[DFT-r2SCAN] TiWCo₅Pt (space group Pmm2): density of states within about 0.2 eV of the Fermi level = 0.802 states/eV per atom, shear modulus (Hill average) = 155.8 GPa, Young's modulus (Hill average) = 392.0 GPa, Poisson's ratio (Hill average) = 0.258, longitudinal speed of sound in a polycrystal = 6.153 km/s, transverse speed of sound in a polycrystal = 3.514 km/s
[optB88-vdW+SOC] Fe7Al2 (space group P-3m1): density of states within about 0.2 eV of the Fermi level = 0.912 states/eV per atom, largest spin moment on one atom = 2.225 μB, largest orbital moment on one atom, in size = 0.063 μB
[DFT (LDA)] RbKNaAuF₆ (space group F4̄3m): density of states within about 0.2 eV of the Fermi level = 0.875 states/eV per atom
[DFT-r2SCAN] ZrTa₃Pt₂Ge₄ (space group Cm), +0.5% uniaxial strain along [001]: density of states within about 0.2 eV of the Fermi level = 0.344 states/eV per atom, energy relative to the unstrained cell = 0.133 meV/atom, uniaxial stress, positive in tension = 0.635 GPa
[DFT-HSE06] TiNiAgAl (space group F4̄3m): density of states within about 0.2 eV of the Fermi level = 0.371 states/eV per atom, mean Fermi velocity = 3.375 10⁵ m/s
[DFT-r2SCAN] Pd₂Co₃Ni₂ (space group R3m): density of states within about 0.2 eV of the Fermi level = 1.059 states/eV per atom, spin polarisation near the Fermi level = -72.67 %, largest spin moment on one atom = 2.083 μB
[DFT-r2SCAN] CuFeNi₄ (space group Pmmm): density of states within about 0.2 eV of the Fermi level = 1.076 states/eV per atom, spin polarisation near the Fermi level = -72.21 %, largest spin moment on one atom = 2.978 μB
[DFT-HSE06] U₂Ir₂Sn (space group P4/mbm): density of states within about 0.2 eV of the Fermi level = 0.534 states/eV per atom, spin polarisation near the Fermi level = 22.22 %, largest spin moment on one atom = 1.885 μB
[BLYP] Y₂ZrIr₃ (space group P4/mmm), +2% biaxial strain in the (001) plane, other dimensions held (remark: doubtful): density of states within about 0.2 eV of the Fermi level = 0.586 states/eV per atom
[mBEEF] LaPtPd2Ga2 (space group Cmmm), -3.6% biaxial strain in the (010) plane: density of states within about 0.2 eV of the Fermi level = 0.497 states/eV per atom
[BEEF-vdW] CrWTiHf2N5 (space group Imm2): density of states within about 0.2 eV of the Fermi level = 0.401 states/eV per atom, spin polarisation near the Fermi level = -10.89 %, largest spin moment on one atom = 2.126 μB
[DFT (LDA)] Mn₄Fe₂GeSi (space group P4̄m2), -3.6% biaxial strain in the (001) plane: density of states within about 0.2 eV of the Fermi level = 0.619 states/eV per atom, spin polarisation near the Fermi level = 49.67 %, largest spin moment on one atom = 2.132 μB
[AM05] Pb2CGe (space group R3m): density of states within about 0.2 eV of the Fermi level = 0.243 states/eV per atom, mean Fermi velocity = 5.575 10⁵ m/s
[revTPSS] MgCoIrSn (space group F4̄3m), -1.5% biaxial strain in the (110) plane: density of states within about 0.2 eV of the Fermi level = 0.407 states/eV per atom, mean Fermi velocity = 5.053 10⁵ m/s, spin polarisation near the Fermi level = 45.93 %, largest spin moment on one atom = 0.596 μB
[DFT (LDA)] Cu₃AsS₄ (space group P4̄3m), -2.4% biaxial strain in the (001) plane, other dimensions held: density of states within about 0.2 eV of the Fermi level = 0.255 states/eV per atom
[DFT-PBEsol] TiCo (space group Pnma): density of states within about 0.2 eV of the Fermi level = 0.838 states/eV per atom, shear modulus (Hill average) = 47.04 GPa, Young's modulus (Hill average) = 129.4 GPa, Poisson's ratio (Hill average) = 0.376, longitudinal speed of sound in a polycrystal = 5.837 km/s, transverse speed of sound in a polycrystal = 2.604 km/s; vs observed: TiCo (Pm-3m): shear modulus 54 GPa, Young's modulus 143 GPa
[SCAN] Ir₃Pt₂Al₅ (space group P4/mmm), +2% biaxial strain in the (001) plane, other dimensions held: density of states within about 0.2 eV of the Fermi level = 0.243 states/eV per atom
[BEEF-vdW] CoRh₂Se₄ (space group C2/m), +1.8% shear strain between [001] and [010]: density of states within about 0.2 eV of the Fermi level = 0.659 states/eV per atom, spin polarisation near the Fermi level = -17.69 %, largest spin moment on one atom = 0.667 μB
[DFT-HSE06] cubic VN: density of states within about 0.2 eV of the Fermi level = 0.608 states/eV per atom, mean Fermi velocity = 6.215 10⁵ m/s
[DFT-PBEsol] MnNi₇ (space group Fm3̄m), at 8 GPa: density of states within about 0.2 eV of the Fermi level = 1.256 states/eV per atom, spin polarisation near the Fermi level = -49.52 %, largest spin moment on one atom = 3.068 μB
[SCAN] Al (space group Im-3m), at 10 GPa: density of states within about 0.2 eV of the Fermi level = 0.387 states/eV per atom, mean Fermi velocity = 16.29 10⁵ m/s
[DFT-PBEsol] LaPt₄ZnGa₂ (space group R3̄m): density of states within about 0.2 eV of the Fermi level = 0.375 states/eV per atom
[HLE17] In₂NBi (space group P3m1): density of states within about 0.2 eV of the Fermi level = 0.368 states/eV per atom
[DFT-PBEsol] PdO₂F (space group C222₁): density of states within about 0.2 eV of the Fermi level = 0.482 states/eV per atom, shear modulus (Hill average) = 28.45 GPa, Young's modulus (Hill average) = 75.92 GPa, Poisson's ratio (Hill average) = 0.334, longitudinal speed of sound in a polycrystal = 4.471 km/s, transverse speed of sound in a polycrystal = 2.231 km/s
[DFT (LDA)] Au₅Zn₃ (space group P4/mmm): density of states within about 0.2 eV of the Fermi level = 0.242 states/eV per atom
[DFT-PBEsol] NpCuPO (space group P4/nmm): density of states within about 0.2 eV of the Fermi level = 1.355 states/eV per atom, spin polarisation near the Fermi level = 95.57 %, largest spin moment on one atom = 3.191 μB
[DFT-HSE06] NbS (space group Fm-3m): density of states within about 0.2 eV of the Fermi level = 0.780 states/eV per atom, mean Fermi velocity = 8.091 10⁵ m/s
[DFT (LDA)] Hf₄N₃ (space group C2/m), -3% biaxial strain in the (001) plane: density of states within about 0.2 eV of the Fermi level = 0.334 states/eV per atom
[DFT-PBEsol] ZrIr7 (space group Fm-3m), -2% uniaxial strain along [110]: density of states within about 0.2 eV of the Fermi level = 0.717 states/eV per atom, energy relative to the unstrained cell = 10.50 meV/atom, uniaxial stress, positive in tension = -11.83 GPa
[DFT-PBEsol] W₂CoAg (space group Pmm2): density of states within about 0.2 eV of the Fermi level = 0.815 states/eV per atom, mean Fermi velocity = 3.230 10⁵ m/s
[DFT-HSE06] ScVSb (space group I4/mmm): density of states within about 0.2 eV of the Fermi level = 0.629 states/eV per atom, shear modulus (Hill average) = 58.55 GPa, Young's modulus (Hill average) = 150.0 GPa, elastic constant C11 = 154.9 GPa, elastic constant C12 = 92.50 GPa, elastic constant C13 = 86.56 GPa
[rSCAN] Sc₂TiAs₃ (space group P3̄m1): density of states within about 0.2 eV of the Fermi level = 0.404 states/eV per atom